Calculated properties

Q: What does HSE give for Hf4AlC2N (P63mc)?
A: The theoretical energy gap is 0.00 eV.

Task: estimate the r²SCAN result for Ti5Al3 (I4/mcm).
Answer: theoretical energy gap 0.00 eV

Q: What does HSE give for BiInO4 (P2/c)?
A: The theoretical energy gap is 1.10 eV.

Q: What does r2SCAN+rVV10 give for CsSb2O4(PO4) (C2/m)?
A: The theoretical energy gap is 3.16 eV.

Q: What does HSE give for Mo2TeSe3 (Cmce)?
A: The theoretical energy gap is 1.35 eV.
In the lab, Mo2TeSe3 (alloy, P63/mmc) shows an optical gap of 1.42 eV (1 layer, photoluminescence peak).

Task: estimate the GGA-PBEsol result for Heusler MgNi2In.
Answer: theoretical energy gap 0.00 eV

Task: estimate the HSE result for Ba3NbAs3O (Pnma).
Answer: theoretical energy gap 1.60 eV

Task: estimate the HSE06 with spin-orbit coupling result for RbAg5Se3 (P4/nbm).
Answer: theoretical energy gap 0.00 eV

Task: estimate the HSE06+D3 result for ZnIn2SnP4 (I-42m).
Answer: theoretical energy gap 1.69 eV

Q: What does HSE give for ScInSe3 (Cmc21)?
A: The theoretical energy gap is 1.52 eV.

Task: estimate the HSE06+D3 result for CsAlO2 (Fd-3m).
Answer: theoretical energy gap 6.35 eV

Task: estimate the r²SCAN result for AlSiCN (P3m1) (spin-paired calculation).
Answer: theoretical energy gap 3.57 eV

Q: What does r²SCAN give for rhombohedral Bi2Se3?
A: The theoretical energy gap is 0.84 eV.
As measured, Bi2Se3 (R-3m) has a band gap of 0.27 eV (tetradymite, 298 K).

Task: estimate the HSE06+D3 result for HoIn7Sb24S48 (Cm) (remark: 4f levels left out).
Answer: theoretical energy gap 1.88 eV

Task: estimate the r2SCAN+rVV10 result for TiGeTe4 (P2/m).
Answer: theoretical energy gap 0.00 eV

Task: estimate the r2SCANh result for TiN.
Answer: theoretical energy gap 0.00 eV
As measured, TiN (Fm-3m) has a band gap of 0 eV (rock-salt (B1), a metal, no gap).

Q: What does r²SCAN give for KGd(CO3)F2 (Fddd)?
A: The theoretical energy gap is 4.44 eV.

Q: What does HSE give for CaSnO3 (Pnma)?
A: The theoretical energy gap is 4.23 eV.
Experimentally, CaSnO3 (Pnma) has an optical gap of 4.44 eV (perovskite).

Task: estimate the HSE result for NbOBr3 (P-421m).
Answer: theoretical energy gap 2.97 eV

Q: What does HSE06+D3 give for AgCuZnGeTe4 (I-4)?
A: The theoretical energy gap is 0.49 eV.

Q: What does r²SCAN give for NbRuB3 (Cmcm)?
A: The theoretical energy gap is 0.00 eV.

Q: What does HSE give for Cu3GaSe4 (I-42m)?
A: The theoretical energy gap is 0.00 eV.

Q: What does r2SCAN+rVV10 give for monoclinic Ag2CO3?
A: The theoretical energy gap is 0.81 eV.
Measurements on it find a band gap of 2.5 eV (monoclinic).

Task: estimate the HSE result for Cu3VSe2S2 (Cmm2).
Answer: theoretical energy gap 1.79 eV

Task: estimate the HSE result for CaSbO3 (P21/c).
Answer: theoretical energy gap 2.45 eV

Task: estimate the HSE result for Cd2TeSe (I-42d).
Answer: theoretical energy gap 1.42 eV

Task: estimate the DD-r2SCANH with spin-orbit coupling result for Bi4Se3S3 (Pmc21).
Answer: theoretical energy gap 1.13 eV

Task: estimate the B3LYP result for Pb8Ti15SiO48 (Cm).
Answer: theoretical energy gap 2.44 eV

Task: estimate the DD-r2SCANH with spin-orbit coupling result for CdSiAsP (I212121).
Answer: theoretical energy gap 1.88 eV

Task: estimate the HSE result for Ag16Hg8Ge7WS32 (P1).
Answer: theoretical energy gap 0.45 eV

Q: What does HSE give for MoMn2P12 (C2/c)?
A: The theoretical energy gap is 0.76 eV.

Task: estimate the HSE result for LaNbO4 (P21/c).
Answer: theoretical energy gap 4.91 eV
In experiments on LaNbO4 (monoclinic fergusonite, C2/c), the band gap is 4.35 eV (powder, UV-vis diffuse reflectance).